crystal, space group, system, functional, remark, work function [eV], observed
Hf2Ta3Si4, P21/c, "(010) surface, 10.2 Å film", HISS, -, 3.65, -
Ta5Rh4Pt (110), P4/mmm, 4.0 Å slab, DFT (r2SCAN), -, 4.16, -
Au6Ag5Sn, -, "(010) film, about 9 Å thick ({11-20} on the underlying hexagonal axes)", HSE12, -, 4.29, -
FePt2Ni8, -, "(100) slab, roughly 12 angstroms thick, using the ordered phase's crystallographic axes, outermost platinum atoms replaced by palladium", DFT (PBEsol), -, 4.66, -
Co3Pt3Ni2 (100), Immm, 9.1 Å slab, DFT (PBEsol), -, 5.09, -
PtAuGa2, Pmc21, "(110) surface, 9.3 Å film", hybrid DFT (HSE06), -, 4.22, -
Ca2Ni, Cmcm, "(001) surface, 6.0 Å film", DFT-LDA, -, 2.24, -
Nb2Rh3Zn (110), P4/mmm, 8.1 Å slab, DFT (r2SCAN), -, 4.53, -
Fe2Co3Pd3, P3m1, "(11-20) surface, 6.6 Å film", hybrid DFT (HSE06), -, 4.20, -
Ti4VGa5 (110), P4/mmm, 7.7 Å slab, DFT (r2SCAN), -, 4.12, -
Ti3Pt2NiGe3 (010), Imm2, 12.3 Å slab, vdW-DF3-opt1, -, 4.46, -
Hf2ZrIn3, -, "(010) film, about 13 Å thick ({110} on the underlying tetragonal axes), with Cd for the outermost In", rMS-RPBEl, -, 3.78, -
TiTaO4 (001), P2/c, 5.0 Å slab, optB88-vdW, doubtful, 4.44, -
CaPdAgSi2 (100), I-4m2, 4.2 Å slab, DFT (PBEsol), -, 3.79, -
Ru4Co, -, "(0001) film, about 11 Å thick ({111} on the underlying cubic axes), with Fe for the outermost Ru", DFT (PBEsol), -, 4.72, -
Ni3Ti-type TiPt3 (0001), -, 15.7 Å slab, DFT (PBEsol), -, 5.33, "TiPt3 (Pm-3m): work function 5.02 eV (single crystal, (111) face, ultraviolet photoelectron spectroscopy)"